First-principles data

GaSb, uniaxial [111] strain of +3% by DFT-LDA (remark: without LO-TO splitting) => highest phonon wavenumber at q = 0 (without LO–TO splitting) 226 cm⁻¹; vs measured: unstrained GaSb (zinc blende, F-43m): highest zone-centre phonon 225.6 cm⁻¹ (Raman scattering)
GeScSb3Te7 [P3m1] by DFT-LDA (remark: doubtful: the gap is so narrow that the bands may be inverted) => average electron effective mass 0.17 m₀
MnSe [P63mc] by PBE0 (remark: not the ground state) => largest atomic spin magnetic moment 4.556 μB
Y2ScBN4 [#139] by DFT (PBE) => ΔEf -0.63 eV/atom
MoSb2 [#58] by DFT (PBE) => DOS within ~0.4 eV of EF 0.851 states/eV per atom
FeSi-type RuSi [P213] by DFT (PBE) => V/N 13.3 Å³/atom
CrZrO3 [Pnma] by DFT (PBEsol) (remark: not the ground state) => largest atomic spin magnetic moment 3.506 μB
Zn2SnGeO6 [#146] by mBJ => average electron effective mass 0.31 m₀
NbTiN2 [#123] by MS2 => DOS within ~0.2 eV of EF 0.433 states/eV per atom, mean Fermi speed 8.156 10⁵ m/s
bcc Fe [Im-3m] by WC => DOS within ~0.2 eV of EF 0.948 states/eV per atom, mean Fermi speed 4.219 10⁵ m/s, spin polarization near the Fermi level 43.26 %, largest atomic spin magnetic moment 2.109 μB; vs measured: ordered moment 2.2 μB (bcc, for Fe, 0 K, neutron diffraction)
Ga3As2Sb [#6] by DFT (PBE) => V/N 25.8 Å³/atom
TaN [#186] by DFT (PBEsol) => Debye temperature from elastic constants 339.7 K
Ruddlesden–Popper KLaTiO4, under biaxial strain of -2% in the (001) plane by DFT (PBEsol) => V/N 13.8 Å³/atom; vs measured: unstrained KLaTiO4 (P4/nmm): volume 14.20 Å³/atom (298 K, diffraction)
Mo2RhPt [#156] by MACE-MPA-0 (machine-learned potential) => ΔEf 0.02 eV/atom
Pb3S2Se [#156] by DFT-LDA => average electron effective mass 0.36 m₀
LiAuCl2 [Amm2] by DFT (PBE) => DOS within ~0.2 eV of EF 0.154 states/eV per atom, mean Fermi speed 5.299 10⁵ m/s